Computed values

Within DFT-r2SCAN, Mg2ZnN2 (space group I4/mmm) is found to have a strongest infrared line of 359 cm⁻¹, a strength of the strongest infrared line of 2124 km/mol per formula unit, a strength per volume of all the infrared lines of 65.95 km/mol per Å³, a share of the strongest infrared line in the strength of all of 54 % and a highest vibration at Γ, without the longitudinal shift of 738 cm⁻¹. KTlAg2S2 (space group Pm) was studied in r2SCAN+rVV10, where its strongest infrared line equals 289 cm⁻¹, its strength of the strongest infrared line equals 276 km/mol per formula unit, its strength per volume of all the infrared lines equals 7.33 km/mol per Å³, its share of the strongest infrared line in the strength of all equals 25 % and its highest vibration at Γ, without the longitudinal shift equals 331 cm⁻¹. Within DFT-r2SCAN, MgS (space group P63/mmc) is found to have a strongest infrared line of 334 cm⁻¹, a strength of the strongest infrared line of 514 km/mol per formula unit, a strength per volume of all the infrared lines of 21.65 km/mol per Å³ and a highest vibration at Γ, without the longitudinal shift of 334 cm⁻¹. Measurements on MgS (Fm-3m) find a highest zone-centre phonon of 240 cm⁻¹ (infrared spectroscopy). CsAlCl4 (space group I-4) was studied in r2SCAN+rVV10, where its strongest infrared line equals 491 cm⁻¹, its strength of the strongest infrared line equals 594 km/mol per formula unit, its strength per volume of all the infrared lines equals 5.72 km/mol per Å³ and its highest vibration at Γ, without the longitudinal shift equals 491 cm⁻¹. As measured, CsAlCl4 (Pnma) has a highest zone-centre phonon of 503 cm⁻¹ (Raman). Cs2KFeF6 double perovskite was studied in PBE+U, where its strongest infrared line equals 407 cm⁻¹, its strength of the strongest infrared line equals 1275 km/mol per formula unit, its strength per volume of all the infrared lines equals 10.71 km/mol per Å³ and its highest vibration at Γ, without the longitudinal shift equals 476 cm⁻¹. SrMgVN3 (space group P21) was studied in DFT-r2SCAN (remark: with a line 99% as strong at 704 cm⁻¹), where its strongest infrared line equals 637 cm⁻¹.